Calculated properties

| crystal | space group | system | functional | result | experiment |
|---|---|---|---|---|---|
| (101) tetragonal HfO2 surface | - | 11.7 Å thin film | PBEsol | ionisation energy 6.82 eV | - |
| HfPtSSe3 | P3m1 | Se-site I (site 1 of 3), 1-in-12 replacement | PBE+D3(BJ) | lattice constant a 3.696 Å; lattice constant c 11.30 Å; average distance from the dopant site to its 3 nearest neighbors 2.699 Å; volumetric strain based on volume per atom 1.329 % | - |
| Al10MoNb | P312 | - | r2SCAN | lattice constant a 4.909 Å; lattice constant c 8.919 Å | - |
| SnPtSe2S2 | - | sheet | HSE06 | ionisation energy 6.67 eV | - |
| YScInN3 | C2/m | - | PET-OMat-S (machine-learned potential) | G_Hill 97.45 GPa; Young's modulus E in the Hill approximation 243.2 GPa; Poisson's ratio (Hill) 0.248; speed of sound (longitudinal, polycrystalline) 6.892 km s⁻¹; polycrystalline shear wave velocity 3.990 km s⁻¹; Debye temperature (elastic) 558.7 K | - |
| 3R-InSe | - | 2D sheet, number of layers: 1 | r²SCAN+D4 | EA 4.23 eV | InSe (layered, R3m): electron affinity = 4.45 eV (few layers) |
| Pb6ZnSnSe3Te5 | Amm2 | - | PBEsol | ρ 7.970 g/cc; mean NN distance 2.991 Å; lattice constant a 4.385 Å; b-axis lattice constant 8.780 Å; lattice constant c 24.92 Å; average distance from Sn to its 6 nearest neighbors 3.209 Å | - |
| CHf2N2Zr | I4mm | - | r2SCAN | DOS within ~0.4 eV of EF 0.235 states/eV per atom | - |